Computed values

a learned potential, on a structure that the potential relaxed and DFT didn't run on trigonal Zr6PbC2 (zirconium lead carbide) in #157 finished: volume after relaxation with a machine-learning interatomic potential instead of DFT = 19.95 Å³/atom, ΔEf with both energy and relaxation from an ML potential instead of DFT = -0.465 eV/atom, energy relative to competing phases from a machine-learning potential, on a geometry optimized with the potential but not with DFT = 173 meV atom⁻¹
a learned potential, on a structure that the potential relaxed and DFT didn't run on tetragonal Hf7 Mg2 N7 O2 in #139 finished: volume after relaxation with a machine-learning interatomic potential instead of DFT = 11.18 Å³/atom, ΔEf with both energy and relaxation from an ML potential instead of DFT = -2.099 eV/atom, energy relative to competing phases from a machine-learning potential, on a geometry optimized with the potential but not with DFT = 77 meV atom⁻¹
a learned potential, on a structure that the potential relaxed and DFT didn't run on tetragonal Ba4 Bi1 Ca1 Ge2 in #140 finished: volume after relaxation with a machine-learning interatomic potential instead of DFT = 37.12 Å³/atom, ΔEf with both energy and relaxation from an ML potential instead of DFT = -0.764 eV/atom, energy relative to competing phases from a machine-learning potential, on a geometry optimized with the potential but not with DFT = 39 meV atom⁻¹
a learned potential, on a structure that the potential relaxed and DFT didn't run on orthorhombic InVI3 (indium vanadium iodide) in #63 finished: volume after relaxation with a machine-learning interatomic potential instead of DFT = 32.88 Å³/atom, ΔEf with both energy and relaxation from an ML potential instead of DFT = -0.624 eV/atom, energy relative to competing phases from a machine-learning potential, on a geometry optimized with the potential but not with DFT = 34 meV atom⁻¹
a learned potential, on a structure that the potential relaxed and DFT didn't run on hexagonal B8 Cd1 O16 Sr3 in #173 finished: volume after relaxation with a machine-learning interatomic potential instead of DFT = 9.40 Å³/atom, ΔEf with both energy and relaxation from an ML potential instead of DFT = -2.843 eV/atom, energy relative to competing phases from a machine-learning potential, on a geometry optimized with the potential but not with DFT = 60 meV atom⁻¹
a learned potential, on a structure that the potential relaxed and DFT didn't run on Li2SrBr4 in Imma finished: volume after relaxation with a machine-learning interatomic potential instead of DFT = 28.25 Å³/atom, ΔEf with both energy and relaxation from an ML potential instead of DFT = -2.026 eV/atom, energy relative to competing phases from a machine-learning potential, on a geometry optimized with the potential but not with DFT = 55 meV atom⁻¹
a learned potential, on a structure that the potential relaxed and DFT didn't run on rhombohedral intermetallic CsCu6Sn3 in #166 finished: volume after relaxation with a machine-learning interatomic potential instead of DFT = 20.01 Å³/atom, ΔEf with both energy and relaxation from an ML potential instead of DFT = -0.043 eV/atom, energy relative to competing phases from a machine-learning potential, on a geometry optimized with the potential but not with DFT = 81 meV atom⁻¹
a learned potential, on a structure that the potential relaxed and DFT didn't run on cubic intermetallic Hf6Pd7Al16 in #225 finished: volume after relaxation with a machine-learning interatomic potential instead of DFT = 15.98 Å³/atom, ΔEf with both energy and relaxation from an ML potential instead of DFT = -0.749 eV/atom, energy relative to competing phases from a machine-learning potential, on a geometry optimized with the potential but not with DFT = -23 meV atom⁻¹
a learned potential, on a structure that the potential relaxed and DFT didn't run on monoclinic Sr2InF7 (strontium indium fluoride) in #14 finished: volume after relaxation with a machine-learning interatomic potential instead of DFT = 13.66 Å³/atom, ΔEf with both energy and relaxation from an ML potential instead of DFT = -3.687 eV/atom, energy relative to competing phases from a machine-learning potential, on a geometry optimized with the potential but not with DFT = -29 meV atom⁻¹ [measured: volume = 13.81 Å³/atom (diffraction)]
a learned potential, on a structure that the potential relaxed and DFT didn't run on hexagonal Al2 C1 Si3 Zr3 in #193 finished: volume after relaxation with a machine-learning interatomic potential instead of DFT = 15.65 Å³/atom, ΔEf with both energy and relaxation from an ML potential instead of DFT = -0.525 eV/atom, energy relative to competing phases from a machine-learning potential, on a geometry optimized with the potential but not with DFT = 197 meV atom⁻¹
a learned potential, on a structure that the potential relaxed and DFT didn't run on orthorhombic Se3 Si3 Ti1 Zr2 in #59 finished: volume after relaxation with a machine-learning interatomic potential instead of DFT = 17.43 Å³/atom, ΔEf with both energy and relaxation from an ML potential instead of DFT = -1.107 eV/atom, energy relative to competing phases from a machine-learning potential, on a geometry optimized with the potential but not with DFT = 11 meV atom⁻¹
a learned potential, on a structure that the potential relaxed and DFT didn't run on orthorhombic zirconium dialuminide in #65 finished: volume after relaxation with a machine-learning interatomic potential instead of DFT = 17.81 Å³/atom, ΔEf with both energy and relaxation from an ML potential instead of DFT = -0.541 eV/atom, energy relative to competing phases from a machine-learning potential, on a geometry optimized with the potential but not with DFT = 24 meV atom⁻¹ [measured: ZrAl2 (P63/mmc): formation enthalpy = -40.8 kcal/mol (298 K)]